{"compound": "BiHP4O12", "space_group": "P-1, #2", "method": "DFT-r2SCAN", "average QTAIM atomic volume of Bi [Å³]": 17.1, "average QTAIM atomic volume of H [Å³]": 1.5, "average QTAIM atomic volume of P [Å³]": 2.8, "average QTAIM atomic volume of O [Å³]": 16.2}
{"compound": "LaAg2Al10", "space_group": "Fmmm, #69", "method": "DFT-r2SCAN", "bandwidth of hyperbolic dispersion [eV]": 0.00, "⟨ε_2^inter⟩ (800–2500 nm)": 82}
{"compound": "Pd8AsTe2", "space_group": "C2/m, #12", "method": "DFT-r2SCAN", "mean atomic volume [Å³ per atom]": 16.9}
{"compound": "Cu4SnSb", "space_group": "F-43m", "method": "DFT-r2SCAN", "mean atomic volume [Å³ per atom]": 15.6}
{"compound": "Rh5Zn2InB2", "space_group": "P4/mbm, #127", "method": "DFT-r2SCAN", "real relative permittivity (n² − k²) at 633 nm": 2.2, "imaginary relative permittivity (2nk) at 633 nm": 18}
{"compound": "tolbachite (cupric chloride)", "space_group": "C2/m, #12", "method": "r²SCAN+rVV10", "Pugh's ductility index (B/G)": 1.84, "longitudinal speed of sound [km s⁻¹]": 3.36, "transverse sound velocity [km s⁻¹]": 1.88, "average sound velocity [km s⁻¹]": 2.10, "T_D [K]": 226, "theoretical minimum κ_L [W m-1 K-1]": 0.52}
{"compound": "CsAg3Se2", "space_group": "C2/m", "method": "r²SCAN+rVV10", "average QTAIM atomic volume of Cs [Å³]": 36.8, "average QTAIM atomic volume of Ag [Å³]": 19.4, "average QTAIM atomic volume of Se [Å³]": 29.2}
{"compound": "Ra2CeTaO6", "space_group": "C2/m, #12", "method": "r²SCAN+U", "mean atomic volume [Å³ per atom]": 16.5}
{"compound": "Rb3MgGe2Br9", "space_group": "P-3m1, #164", "method": "r²SCAN+rVV10 shifted to the HSE06 gap", "real part of the refractive index at 589 nm with the electric field perpendicular to c": 2.32, "n_c(589 nm)": 2.33}
{"compound": "Ta2NiRu5B2", "space_group": "P4/mbm", "method": "DFT-r2SCAN", "Ni spin moment magnitude (with SOC) [Bohr magnetons]": 0.72}
{"compound": "RbBaInAs2", "space_group": "C2/m, #12", "method": "r²SCAN+rVV10", "formation enthalpy [eV atom⁻¹]": -0.82}
{"compound": "Ca2IrPt3Si4", "space_group": "P-4m2, #115", "method": "DFT-r2SCAN", "B_0 [GPa]": 151}
{"compound": "Ba8Pd3P", "space_group": "R-3m", "method": "r²SCAN+rVV10", "per-atom electron population of the occupied Ba(5p) states": 6.0, "occupied Ba 5p band center relative to the Fermi level [eV]": -14.30, "per-atom electron population of the occupied Pd(4d) states": 9.7, "occupied Pd 4d band center relative to the Fermi level [eV]": -2.98, "per-atom electron population of the occupied P(3p) states": 5.0, "occupied P 3p band center relative to the Fermi level [eV]": -2.03}
{"compound": "Y2MgIr3Ga4", "space_group": "P-4m2, #115", "method": "DFT-r2SCAN", "maximum ρλ over the transport axes [×10⁻¹⁶ Ω m²]": 59.8}
{"compound": "Pb5S2I6", "space_group": "C2/m, #12", "method": "r²SCAN+rVV10", "formation enthalpy [eV atom⁻¹]": -0.72}
{"compound": "NbGeSb", "space_group": "P4/nmm, #129", "method": "DFT-r2SCAN", "density of states at the Fermi energy [per eV per atom]": 0.23}
{"compound": "NaPuCl6", "space_group": "P-31m, #162", "method": "r²SCAN+rVV10 shifted to the HSE06 gap", "long-wavelength limit of the optical refractive index n_∞": 1.89, "electronic contribution to the dielectric constant": 3.57, "refractive index at 589 nm": 2.08, "Δn (long-wavelength limit)": 0.068, "birefringence at 589 nm": 0.196, "E_onset (direct absorption, α = 1/μm) [eV]": 2.30}
{"compound": "ZnMo2O7", "space_group": "P21, #4", "method": "DFT-r2SCAN", "average QTAIM atomic volume of Zn [Å³]": 10.9, "average QTAIM atomic volume of Mo [Å³]": 10.6, "average QTAIM atomic volume of O [Å³]": 16.7}
{"compound": "LaSnSbO6", "space_group": "P312, #149", "method": "DFT-r2SCAN", "average electron effective mass [m0]": 0.48}
{"compound": "Nb5Pt", "space_group": "Cmmm, #65", "method": "DFT-r2SCAN", "density of states at the Fermi energy including spin-orbit interaction [per eV per atom]": 0.76, "E_coh with spin-orbit coupling [eV atom⁻¹]": 6.40}
{"compound": "K2MgMnBr6", "space_group": "P21/c", "method": "r²SCAN+U+rVV10", "magnitude of e²qQ/h at the Mg site [MHz]": 0.619, "highest ν_NQR(Mg) [MHz]": 0.179, "electric field gradient (EFG) V_zz at manganese nuclei [×10²¹ V/m²]": 0.38, "Mn quadrupolar asymmetry parameter η_Q": 0.45, "magnitude of e²qQ/h at the Mn site [MHz]": 3.06, "highest ν_NQR(Mn) [MHz]": 0.885}
{"compound": "Hf3Fe2Ag", "space_group": "P4/mmm", "method": "DFT-r2SCAN", "electric field gradient (EFG) V_zz at iron nuclei [×10²¹ V/m²]": 0.84, "Fe quadrupolar asymmetry parameter η_Q": 0.00, "electric field gradient (EFG) V_zz at silver nuclei [×10²¹ V/m²]": -5.35, "Ag quadrupolar asymmetry parameter η_Q": 0.00}
{"compound": "Sr3Fe2O5Cl2", "space_group": "I4/mmm, #139", "method": "DFT-HSE06", "largest absolute integrated magnetization in any Fe atomic sphere [Bohr magnetons]": 3.81, "experiment": "ordered moment = 4.4 μB (for Fe, at a low temperature, by neutron diffraction, on a powder)"}
{"compound": "C12H10BiI3N2", "space_group": "P-1, #2", "method": "r²SCAN+rVV10", "electric field gradient (EFG) V_zz at bismuth nuclei [×10²¹ V/m²]": 38.0, "Bi quadrupolar asymmetry parameter η_Q": 0.13, "magnitude of e²qQ/h at the Bi site [MHz]": 388, "highest ν_NQR(Bi) [MHz]": 64.6}